Compound  Space group  Method  Volume [Å3/atom]  experiment
LaIr3  R-3m  DFT-PBEsol  18.1  -
B1 InN  -  LAK  13.0  InN (P63mc): volume = 15.39 Å³/atom (diffraction)